Calculations on NpGa3 [P4/mmm] (+0.75% uniaxial strain along [110]) with r²SCAN (remark: not the ground state) yield a total magnetic moment per atom of 0.00 μB per atom.
Calculations on Ba₂TiSnO₆ [#225] (-2.25% biaxial strain parallel to (001)) with rigid-ion Morse (force field) yield a V/N of 13.1 Å3/atom.
Calculations on CH₆BF₄N₃ [#160] (P = 6 GPa) with HISS yield a calculated lowest direct bandgap of 8.226 eV and a reciprocal of the direction-averaged inverse hole effective mass of 2.565 mₑ. In the lab, CH6BF4N3 (R3m) at ambient pressure shows an optical gap of 6.42 eV (UV transmission cut-off edge).
With r2SCAN+D3(BJ), we obtain for P₂Te₃ [#164] (at the lattice parameters of As₂Te₃) a modulus of rigidity (Hill average) of 13.66 GPa, a polycrystalline Young's modulus (Hill) of 31.69 GPa and a Hill-averaged Poisson ratio of 0.160.
Calculations on VMo₂TaSe₈ [#156] (at the lattice parameters of VMo₂TaS₈) with r2SCAN-L yield a D(E) averaged from about 0.4 eV below to about 0.4 eV above EF of 0.284 states/eV per atom, a spin polarisation of the electronic states near the Fermi level of -11.57 % and a largest local magnetic moment (spin contribution) of 0.908 μB.
Calculations on L10 CoPt (applied [100]–[001] shear of +2.25%) with GGA-PBEsol yield a D(E) averaged from about 0.2 eV below to about 0.2 eV above EF of 1.101 states/eV per atom, an average Fermi velocity of 3.836 10⁵ m/s, a spin polarisation of the electronic states near the Fermi level of -61.92 %, a largest local magnetic moment (spin contribution) of 1.799 μB, a strain energy Es of 3.073 meV per atom and a tangential stress of 3.392 GPa. Experimentally, CoPt (P4/mmm) has an ordered moment of 1.7 μB (for Co, on a powder).
Calculations on 4H hexagonal metallic silver (uniaxially strained by +2% along [112̄0], zero transverse strain) with GGA-PBEsol yield a D(E) averaged from about 0.2 eV below to about 0.2 eV above EF of 0.274 states/eV per atom, an average Fermi velocity of 13.60 10⁵ m/s, a strain energy Es of 2.831 meV per atom and a tension-positive uniaxial stress of 2.814 GPa.
With PBEsol+SOC, we obtain for GdCuF₆ [#166] a total magnetic moment per atom of 1.12 μB per atom.
Calculations on Ta₂VS₆ [#162] with MS0 yield a total magnetic moment per atom of 0.23 μB per atom.
Calculations on C4H11NO2 [P21/c] (at 1.5 GPa) with r2SCAN+D3(BJ) yield a maximum first-shell bond length around carbon of 1.525 Å and a ΔV/V of -8.412 %.
With CAM-B3LYP, we obtain for BaBiPO₆ [#149] a calculated lowest direct bandgap of 5.940 eV.
With GGA-PBEsol, we obtain for Ta2O5 [Cmmm] (started as Cmmm) (remark: without LO-TO splitting) a highest phonon wavenumber at q = 0 (without LO–TO splitting) of 855 cm^-1.